Simulation summary

Crystal  Space group  Case  measured  Method  Remark  Calculated E_gap [eV]
CaF2-type CoSi2  -  +2.4% axial strain in the [111] direction  -  GGA-PBE  -  0.00
ordered Ge0.875Sn0.125  P3m1, trigonal  -  Ge0.875Sn0.125 (alloy, Fd-3m): band gap = 0.44 eV (film, 295 K, micro-photoluminescence peak of the direct band-edge emission)  PBE0  doubtful: the step to a band edge, which was taken from another method's bands, may not hold here  0.00
Al3GaO6  Cm  +4.5% biaxial strain in the (010) plane, other dimensions held  Al3GaO6 (alloy, R-3c): band gap = 7.88 eV (film, XPS energy-loss onset)  HSE06@PBE  -  4.63
NaO4I  I4_1/a, tetragonal  +2.4% axial strain in the [110] direction  -  PW91  -  1.41